Simulation summary

HgAsP in R3m | vdW-DF3-opt2 | enthalpy of formation: 0.06 eV atom⁻¹
strontium monoxide in P4_2/mnm, tetragonal, on the lattice of BaO | HSE06 | ⟨dNN⟩: 2.527 Å | average distance from the Sr site to its 4 nearest neighbors: 2.561 Å
Sc3CoNi2 intermetallic in P4/mmm, tetragonal | HSE06 (remark: doubtful) | average volume per atom: 16.2 Å3/atom
gold silver selenide AuAgSe4 in P2/c, monoclinic | HSE06 (remark: doubtful: it includes the strain energy of another functional's geometry) | enthalpy of formation: -0.08 eV atom⁻¹
LiTiNO in Pmmn, orthorhombic | r2SCAN (remark: doubtful) | electron effective mass: 0.91 m_e
francium barium strontium fluoride Fr2BaSrF6 in Fm-3m, cubic, +2% biaxial strain in the (111) plane, other dimensions held | HISS | theoretical Eg (direct): 8.328 eV | elastic strain energy: 4.820 meV/atom | mean in-plane normal stress in the tension-positive convention: 1.544 GPa
Mo4GeSi7 in Pmm2, orthorhombic | PBEsol | electron-phonon resistivity at 300 K: 16.8 micro-ohm cm
AlGa3Se2S2 in Pm | PET-OMat-S+D3(BJ) (machine-learned potential) | average volume per atom: 23.0 Å3/atom
Ga2AsSb in Pmm2, orthorhombic | HSE06 | theoretical Eg (direct): 0.553 eV [experiment: GaAs0.5Sb0.5 (alloy, F-43m): band gap 0.81 eV]
KRbH2F4 in I422, tetragonal, at 8 GPa | LDA | static relative permittivity: 4.8
TaTi3Si2Ge2 in Pmmm | r2SCAN | enthalpy of formation: -0.40 eV atom⁻¹
KLiZrF6 in P312 | LDA | elastic tensor component C33: 36.37 GPa | elastic tensor component C44: 19.58 GPa | ν (Hill average): 0.316 | longitudinal sound velocity vl (polycrystalline): 4.109 km s⁻¹ | polycrystalline transverse sound velocity: 2.131 km s⁻¹ | Debye temperature from elastic wave velocities: 289.1 K
magnesium cadmium palladium silicide MgCdPd3Si in R3m, rhombohedral | MACE-MPA-0 (machine-learned potential) | minimum optical phonon frequency ω_min at the Γ point (imaginary modes negative): -37.84 cm⁻¹
Sr4PBiO in I4mm, tetragonal | PBEsol | elastic tensor component C33: 78.03 GPa | elastic tensor component C44: 25.30 GPa | ν (Hill average): 0.235 | longitudinal sound velocity vl (polycrystalline): 4.039 km s⁻¹ | polycrystalline transverse sound velocity: 2.377 km s⁻¹ | Debye temperature from elastic wave velocities: 256.6 K
YScPdCu intermetallic in Amm2, orthorhombic | PBEsol | average volume per atom: 19.5 Å3/atom
AgAlO2 in Pna21, -1.2% biaxial strain in the (001) plane | r2SCAN | longest O–X distance (X = first-shell neighbor): 1.758 Å | strain component in the direction normal to (001): 1.195 %
magnesium cadmium oxide Mg4CdO5 in C2/m, monoclinic | PET-MAD-S 1.6 (machine-learned potential) | average volume per atom: 10.1 Å3/atom
wulfenite (lead molybdenum oxide), at 3 GPa | r2SCAN | theoretical Eg (direct): 2.943 eV
AlIn3Te4 in I422 | LAK (remark: doubtful: it includes the strain energy of another functional's geometry) | enthalpy of formation: -0.17 eV atom⁻¹
CrCu5 intermetallic in Cmmm, orthorhombic | MACE-MPA-0 (machine-learned potential) (remark: not the ground state) | average volume per atom: 12.6 Å3/atom
wurtzite cadmium monosulfide in P6_3mc, hexagonal, -1.5% uniaxial strain along [1-100] | PBEsol | average volume per atom: 24.5 Å3/atom [experiment: unstrained CdS (P63mc): volume 25.12 Å³/atom (diffraction)]
strontium aluminum vanadium oxide Sr2AlVO6 in Fm-3m, cubic | r2SCAN | minimum optical phonon frequency ω_min at the Γ point (imaginary modes negative): 133.2 cm⁻¹
MgPbS2 in P63mc | r²SCAN+rVV10+SOC | electron effective mass: 0.47 m_e
sodium indium gallium hydride Na2InGaH4 in Amm2, orthorhombic | HSE06 | minimum optical phonon frequency ω_min at the Γ point (imaginary modes negative): -47.18 cm⁻¹